DFT (r2SCAN) gives TlBa2Nb3O10 (space group P4/mmm) (remark: or more) a heaviest principal electron mass of 50 m_e and a maximum eigenvalue of the hole effective-mass tensor of 50 m_e.
optB86b-vdW predicts that Be(NH2)2 (space group I-42d) has a cell volume per atom of 7.1 Å^3/atom.
DFT (r2SCAN) predicts that Mg3CuIn2 (space group P4/mmm) has a magnetic moment of 0.00 μB/atom.
anisotropic Eliashberg theory in PBEsol gives ScRh3H2 (space group R3m) a superconducting critical temperature T_c (anisotropic Migdal–Eliashberg) of 0.0 K.
DFT (r2SCAN) gives α-Li3BN2 a cell volume per atom of 9.3 Å^3/atom. Experiment gives it a volume of 9.45 Å³/atom (diffraction).
hybrid DFT (HSE06) predicts that SrHCl (space group P4/nmm) has a calculated direct band gap of 5.07 eV.
r2SCAN+rVV10 gives SrAgTeF (space group P4/nmm) a maximum n⁷p²/(ρv) for Brillouin scattering of 233 10⁻⁹ m² s/kg, a dn_avg/dP of 5.26 10⁻³ per GPa, a maximum stress-optic coefficient of 17.79 per TPa and a max. AOFM for longitudinal acoustic waves of 4.05 10⁻¹⁵ s³/kg.
DFT (r2SCAN) predicts that half-Heusler TiNiGe (space group F-43m) has a cell volume per atom of 14.8 Å^3/atom.
DFT (r2SCAN) gives RbBe2(BO3)F2 (space group R32) (remark: without LO-TO splitting) a highest-frequency Γ mode without LO–TO splitting of 1305 1/cm.
DFT (r2SCAN) predicts that Li2SrV2O7 (space group I4/mmm) has an electron effective mass of 0.41 m_e.
r2SCAN+rVV10 predicts that RbYHgS3 (space group P21/m) has a magnetic moment of 0.00 μB/atom.
r2SCAN+rVV10 predicts that LiSbO2 (space group C2/c) has a D_calc of 4.43 g cm⁻³, an energy relative to the most stable decomposition products of 57 meV atom⁻¹ and a cohesive energy of the solid of 4.25 eV/atom.
r2SCAN+rVV10 gives TlCaI3 (space group R-3) a D_calc of 4.76 g cm⁻³, an energy relative to the most stable decomposition products of 46 meV atom⁻¹ and a cohesive energy of the solid of 3.15 eV/atom.
r2SCAN+rVV10 gives TlPb2YTe4 (space group P2/m) a ΔE_f of -0.81 eV/atom.
DFT (r2SCAN) gives ThCr2Si2-type BaRh2As2 a magnetic moment of 0.00 μB/atom.
r2SCAN+rVV10 gives Cs2ZrI2Cl4 (space group I4/mmm) a magnetic moment of 0.00 μB/atom.
a learned potential, on a structure that the potential relaxed and DFT didn't gives Cs2LiAuI4 (space group Cm) a mean atomic volume of the structure optimised with a machine-learned potential and not with DFT of 39.16 Å^3/atom, a MLIP formation energy (MLIP-relaxed structure, no DFT relaxation) of -1.203 eV/atom and a ΔE_MLIP vs. competing phases (MLIP-relaxed, not DFT-relaxed) of 68 meV atom⁻¹.
DFT (r2SCAN) predicts that Mg7Bi (space group P-3m1) has a D_calc of 3.26 g cm⁻³, a cohesive energy of the solid of 1.74 eV/atom and a N(E_F) of 0.42 per eV per atom.
HSE06+D3 predicts that NaLiTe (space group Pnma) has a cell volume per atom of 22.1 Å^3/atom. In the lab, it shows a volume of 25.07 Å³/atom (diffraction).
DFT (r2SCAN) gives La2O2Te (space group I4/mmm) a D_calc of 6.47 g cm⁻³, an energy relative to the most stable decomposition products of -219 meV atom⁻¹ and a cohesive energy of the solid of 6.47 eV/atom.
DFT (r2SCAN) predicts that Mo2Os7C (space group P-6m2) has a cell volume per atom of 13.5 Å^3/atom.
DFT (r2SCAN) predicts that Ba2Ni3P3H (space group P4/mmm) has a magnetic moment of 0.00 μB/atom.
Boltzmann equation in PET-MAD, on a structure that the potential relaxed and DFT didn't predicts that calcite (CaCO3) (temperature: 300) has a coherence fraction κ_C/κ_L at room temperature (MLIP, BTE) of 15 %, a relative weight of the four-phonon channel in the scattering of phonons that carry heat, from MLIP-based Boltzmann transport at room temperature of 28 % and a phonon mean free path at 50% cumulative lattice thermal conductivity at room temperature (BTE, machine-learning potential) of 6.3 nm.
derived from a calculation of effective masses (r2SCAN on HSE06+D3's structure, without spin-orbit coupling) gives BiSBr (space group Pmmn) a r²SCAN mean in-plane hole mass of 0.73 m_e.
the Bethe-Salpeter equation (on r2SCAN's bands) predicts that scheelite-type CaSeO4 has a lowest singlet exciton binding energy from the Bethe–Salpeter equation of 1.475 eV, an energy offset ΔE of the lowest optically bright exciton from the lowest singlet state of 145 meV, a total oscillator strength of the first bright excitonic transition of 0.33 per nm³, an oscillator strength of the first bright exciton along its strongest polarization direction of 0.5 per nm³ and a ΔE_ST of 529.6 meV.
DFT (r2SCAN) predicts that Cs2Tl2V2O7 (space group P3m1) has a magnetic moment of 0.00 μB/atom.
r2SCAN+rVV10 gives Rb2Hg3Se4 (space group C222) a D_calc of 6.68 g cm⁻³, an energy relative to the most stable decomposition products of 80 meV atom⁻¹ and a cohesive energy of the solid of 2.27 eV/atom.
DFT (r2SCAN) gives SrBO2(ClO2) (space group Cm) a magnetic moment of 0.00 μB/atom.
DFT (r2SCAN) predicts that arsenopyrite-type RuSbS has a cell volume per atom of 18.5 Å^3/atom.
r2SCAN+rVV10 gives cubic CdSe (space group F-43m) a cell volume per atom of 28.4 Å^3/atom. In the lab, CdSe (P63mc) shows a volume of 28.05 Å³/atom (diffraction).
r2SCAN+rVV10 predicts that ZrSCl (space group Cmcm) has an energy width ΔE of the transparent range above the lowest plasmon resonance of 0.50 eV, an energy width of the hyperbolic regime of 2.06 eV, a chroma of 27, a lightness index L* of 65, an a* (+ red, − green) of 2 and a color coordinate b* of 27.
DFT (PBE) predicts that HfMo3N4 (space group P-3m1) has a ΔE_f of -0.59 eV/atom.